{"formula": "AgCu", "sg": "No. 156", "xc": "EAM (force field)", "lowest optical phonon at the zone centre (negative if imaginary) [cm⁻¹]": 58.13}
{"formula": "NbWS4", "sg": "Cm", "case": "sheet, 2 layers", "xc": "DFT (PBEsol)", "density of states within about 0.2 eV of the Fermi level [states/eV per atom]": 0.473}
{"formula": "RuNi2Si6", "sg": "No. 71", "xc": "DFT (r2SCAN)", "density of states within about 0.2 eV of the Fermi level [states/eV per atom]": 0.208}
{"formula": "Bi2O2S", "sg": "No. 139", "xc": "MACE-MPA-0 (machine-learned potential)", "energy of formation [eV per atom]": -1.10}
{"formula": "Zn3Sn", "sg": "Pmmn", "xc": "DFT (PBE)", "bulk modulus [GPa]": 56}
{"formula": "MgGeN2", "sg": "No. 156", "case": "Ga substitutional on Ge, 1 in every 9, with -0.5% equibiaxial strain parallel to (0001) in the ordered crystal's frame", "xc": "DFT (PBE)", "remark": "doubtful", "net spin moment of the cell [μB]": 0.990, "largest spin moment on one atom [μB]": 0.239}
{"formula": "fcc Ca", "sg": "Fm-3m", "case": "(110) surface, 5.8 Å film", "xc": "DFT (PBEsol)", "surface energy [J/m²]": 0.59}
{"formula": "Ga2Se3", "sg": "P6122", "case": "(0001) surface, 9.6 Å film", "xc": "CHGNet 0.3.0+D3(BJ) (machine-learned potential)", "surface energy [J/m²]": 0.25}
{"formula": "2H-GaP(10-10) slab", "case": "10.1 Å thick film", "expt.": "GaP (P63mc): band gap = 2.19 eV (nanostructure, film, 10 K, photoluminescence excitation)", "xc": "HSE06@PBE", "calculated smallest direct gap [eV]": 2.243}
{"formula": "Ge5C3", "sg": "No. 215", "xc": "SCAN", "energy of formation [eV per atom]": 0.62}
{"formula": "In4GaP2As3(11-20) slab", "sg": "No. 160", "case": "4.2 Å thick film", "xc": "PET-OMat-S (machine-learned potential)", "surface energy [J/m²]": 0.38}
{"formula": "Au4PbBi", "sg": "No. 119", "case": "Sn substitutional on Bi, biaxial ε∥ = -0.8% on (001), doping level 1/4", "xc": "DFT (PBE)", "lattice constant a [Å]": 5.697, "lattice constant c [Å]": 8.116, "mean distance from the doped site to its 16 nearest neighbours [Å]": 3.376, "change in volume per atom [%]": -0.380}